Computed values

We ran hybrid DFT (HSE06) on Li2O in Fm-3m and found that its calculated E$_{gap}$ is 6.65 eV. Experimentally, it has an optical gap of 6.6 eV (optical absorption).
When RuC4O4F6 in P-1 is calculated with r2SCAN+rVV10, the calculated E$_{gap}$ is 0.81 eV.
When orthorhombic AsCs$_{4}$H in Pmmm is calculated with hybrid DFT (HSE06), the calculated E$_{gap}$ is 0.00 eV.
When tetragonal Ga$_{2}$GeS in I$\bar{4}$2d is calculated with GW (G₀W₀@HSE06), the calculated E$_{gap}$ is 1.79 eV.
We ran DFT (r2SCAN) on trigonal Ba$_{5}$O$_{14}$V$_{5}$ in P$\bar{3}$m1 and found that its calculated E$_{gap}$ is 0.31 eV.
When Zn2Sn2SbP3 in C2 is calculated with hybrid DFT (HSE06), the calculated E$_{gap}$ is 1.05 eV.
When trigonal Cr$_{2}$MnO$_{8}$ in P$\bar{3}$ is calculated with hybrid DFT (HSE06), the calculated E$_{gap}$ is 2.82 eV.
We ran hybrid DFT (HSE06) on tetragonal AlCuSe$_{4}$Zn$_{2}$ in I$\bar{4}$2m and found that its calculated E$_{gap}$ is 2.24 eV.